Simulation summary

Compound	Space group	System	Functional	Remark	Result	experimental value
CdZn3S4	Cm	(010) surface, 9.6 Å film	GAM	-	calculated direct gap Eg,dir 2.608 eV	Cd0.25Zn0.75S (alloy, P63mc): band gap = 3.2 eV (film, optical absorption)
monoclinic Ge5Mo3Si	C2	-	MACE-MPA-0 (machine-learned potential)	-	S-wave velocity of the polycrystalline material 3.658 km s⁻¹; θD^el 489.3 K	-
hexagonal N2OSnTi4	P-6m2	neutral missing Ti atom (v(Ti)) (3-fold site), 32-atom cell, chemical potentials of the pure elements	r2SCAN	-	E_f 1.86 eV	-
CdSn3Te4	P4/mmm	(110) surface, 9.3 Å film	MACE-MPA-0 (machine-learned potential)	-	specific surface energy 0.21 J/m²	-
monoclinic Nb2O2S6TiV	C2/m	-	MS0	-	electronic DOS in a window of about ±0.4 eV centered on the Fermi energy 0.179 states/eV per atom; spin polarization around the Fermi energy 27.09 %; maximum local spin moment 1.902 μB	-
YZrSe3	P21/m	(010) surface, 5.7 Å film	PET-MAD-S 1.6 (machine-learned potential)	-	specific surface energy 0.86 J/m²	-
La4PdNi	P4/mcc	(101) surface, 4.7 Å film	HSE06	doubtful: it includes the strain energy of another functional's geometry	specific surface energy 0.70 J/m²	-
Ti5Se4	I4/m	-	SG4	-	electronic DOS in a window of about ±0.4 eV centered on the Fermi energy 0.734 states/eV per atom	-